Formula; Space group; Case; lab value; Method; Volume [Å³/atom]
trigonal Ge₃S₂Se; P3̄m1, trigonal; -; -; PET-MAD-S 1.6 (machine-learned potential); 20.7
cubic rubidium lead iodide; -; -; -; r2SCAN; 50.8
Na4H3F; Pm-3m; +1% uniaxial strain along [110]; -; rev-vdW-DF2; 13.8
orthorhombic Mo₂NiW; Cmm2, orthorhombic; uniaxial [100] strain of +1.6%; -; PET-OMAD-S (machine-learned potential); 14.3
monoclinic ordered CoGe₀.₅Si₀.₅; P2₁, monoclinic; -0.8% (100) biaxial strain; -; PBEsol; 11.2
WMoSe2Te2; P3m1; -; -; PBE+D3(BJ); 21.9
trigonal ordered AlSe₀.₂₅S₀.₇₅; P3̄m1, trigonal; P3̄m1 ordering, 17% unlike pairs; -; PBE+D3(BJ); 22.2
tetragonal ordered Cs₀.₅Rb₀.₅SnCl₃; P4/mmm, tetragonal; -; -; PBE; 35.5
monoclinic ordered PtS₀.₅Se₁.₅; Cm, monoclinic; +1.6% (100) biaxial strain; -; PBE+D3(BJ); 19.3
orthorhombic CaCo₅Ni₅Zr; Cmm2, orthorhombic; -; -; LDA; 12.3
rutile germanium dioxide; -; at a pressure of 9 GPa; GeO2 (P42/mnm) at ambient pressure: volume 9.20 Å³/atom (diffraction); PBEsol; 9.1
trigonal BiO₆SbSr; P312, trigonal; -; -; r2SCAN; 15.3
rhombohedral ordered Sc₀.₅Al₀.₅N; R3̄m, rhombohedral; +3.6% (101̄0) biaxial strain; -; PBE; 10.5
delta-CuTi; -; uniaxial [100] strain of +3.6%; unstrained CuTi (P4/mmm): volume 14.08 Å³/atom (diffraction); PBEsol; 13.7
layered lithium cobalt oxide; R3̄m, rhombohedral; -; volume 8.04 Å³/atom (298 K, diffraction); WC; 8.1
cubic AgAlCuRh; F4̄3m, cubic; -; -; PBE; 14.5
NaLiNb2O6; R3; -; -; PBE; 11.8
cubic barium titanate; -; -; volume 13.14 Å³/atom (298 K, diffraction); PBEsol; 12.7
MnZnAsBr; P3m1; at 4 GPa; -; PBEsol; 18.6
monoclinic ordered Nb₀.₂₅Ta₀.₇₅O₂; Cm, monoclinic; -; -; MACE-MPA-0 (machine-learned potential); 13.5
Sr2Fe2O5; P4/mmm; no spin; Sr2Fe2O5 (Ima2): volume 13.57 Å³/atom (diffraction); PBE; 12.1
rhombohedral C₂MoSi; R3m, rhombohedral; +2.4% (101̄0) biaxial strain; -; PET-MAD-S 1.6 (machine-learned potential); 11.9
trigonal ordered In₀.₅Ga₀.₅Sb; P3m1, trigonal; -; -; PBEsol; 31.6
FeSi-type ruthenium monosilicide; -; -; -; PBE; 13.3